Simulation summary

formula, symmetry, case, method, remark, result, expt.
VZn3, #221, "-4.5% biaxial strain in (001), no Poisson relaxation", DFT (PBE), -, DOS near EF (about ±0.2 eV) 0.451 states/eV per atom; mean Fermi speed 3.784 10⁵ m/s; total energy per atom referenced to zero strain 54.15 meV/atom; avg. in-plane stress (+ = tension) -15.63 GPa, -
cesium bismuthide (Cs3Bi), #225, at 2 GPa, PBE+D3(BJ), -, volume per atom 43.3 Å³ per atom, -
MgO3Zn2, #186, -, DFT (PBEsol), -, second-order elastic constant C33 187.6 GPa; second-order elastic constant C44 40.03 GPa; Poisson's ratio νH in the Hill approximation 0.359; longitudinal wave speed cL in a polycrystal 6.352 km/s; isotropic aggregate VS 2.981 km/s; Debye characteristic temperature from elastic data 438.6 K, -
O8Si3Zr, #160, -, DFT (PBEsol), -, mass density 2.104 g/cm^3; average nearest-neighbour interatomic distance 1.642 Å; unit cell dimension a 5.443 Å; c 27.99 Å; mean bond length between the Zr site and its 4 nearest neighbours 1.919 Å, -
NNbTa, #156, -, PET-OMAD-S (machine-learned potential), -, ΔHf -0.97 eV atom⁻¹, -
AgGaMg2Se4, #31, +3.6% isotropic strain within the (010) plane, DFT (PBEsol), -, directionally averaged hole effective mass (harmonic mean) 0.389 m0; total energy per atom referenced to zero strain 14.55 meV/atom; avg. in-plane stress (+ = tension) 2.598 GPa, -
orthorhombic NiGe, Pnma, +0.8% uniaxial strain along [100], r2SCAN meta-GGA, -, volume per atom 13.3 Å³ per atom, unstrained NiGe (Pnma): volume 13.40 Å³/atom (diffraction)
Li3Se2TaTe2, #35, -, DFT (PBEsol), -, unit cell dimension a 8.642 Å; b-axis lattice constant 9.379 Å; c 6.379 Å; mass density 3.950 g/cm^3; average nearest-neighbour interatomic distance 2.520 Å, -
Mg2CdSnO4, Pmm2, -, rev-vdW-DF2, -, volume per atom 16.7 Å³ per atom, -
Zn4ZrSb2As2, P4/mmm, -, r2SCAN meta-GGA, -, DOS near EF (about ±0.2 eV) 0.279 states/eV per atom, -
Br6Li3W, #225, -, DFT (PBE), -, DOS near EF (about ±0.2 eV) 0.878 states/eV per atom, -
In2N6Sc3Y, #8, "-2.25% strain along [100], no Poisson relaxation", DFT (PBE), doubtful, CBM effective mass 0.36 m0, -
C5NbTa2Ti2, #160, -1.5% isotropic strain within the (0001) plane, PET-MAD-S 1.6 (machine-learned potential), -, volume per atom 10.6 Å³ per atom, -
ordered Mg0.5Zn0.5O, #26, +2% strain applied along the [100] axis, rigid-ion Morse (force field), -, volume per atom 11.9 Å³ per atom, -
Cr8HfTi2Zr, #156, -, r²SCAN+rVV10, doubtful: it includes the strain energy of another functional's geometry, ΔHf 0.13 eV atom⁻¹, -
ordered Zn0.5Cd0.5O, #123, -, r2SCAN meta-GGA, -, Fermi-level density of states 0.012 states/eV per atom, -
As2PYZn3, #187, -, DFT-LDA, doubtful: the cell is unstable against strain in DFT, second-order elastic constant C11 82.54 GPa; second-order elastic constant C12 64.45 GPa; second-order elastic constant C13 14.02 GPa; second-order elastic constant C33 182.1 GPa; second-order elastic constant C44 -15.87 GPa, -
BiS3Sb, -, "sheet, uniaxial ΔL/L0 = -1.5% along the in-plane direction orthogonal to a shortest lattice vector", DFT (PBEsol), -, total energy per atom referenced to zero strain 1.394 meV/atom; uniaxial membrane stress (negative in compression) -1.076 N/m, -
In4S2SeTe, -, "sheet, uniaxial ΔL/L0 = -2% along the in-plane direction orthogonal to a shortest lattice vector", SevenNet-0 (machine-learned potential), -, total energy per atom referenced to zero strain 1.396 meV/atom; uniaxial membrane stress (negative in compression) -0.594 N/m, -
AlGa2N4Y, #6, -2.4% isotropic strain within the (001) plane, HSE06@PBE, -, theoretical minimum direct energy gap 3.428 eV, -
Heusler CoCu2Sn, -, -, DFT (PBEsol), -, volume per atom 13.3 Å³ per atom, -
CaGe2Si2Zr, #44, lattice parameters set to BaZrGe2Si2 values, DFT (PBE), -, average nearest-neighbour interatomic distance 2.663 Å; mean bond length between the Ca site and its 16 nearest neighbours 3.566 Å, -
mercury thiogallate (HgGa2S4), #40, -, r2SCAN meta-GGA, -, CBM effective mass 0.24 m0, -
indium monotelluride (InTe), #225, +0.5% isotropic strain within the (001) plane, DFT-LDA, -, volume per atom 28.3 Å³ per atom, unstrained InTe (Fm-3m): volume 29.22 Å³/atom (diffraction)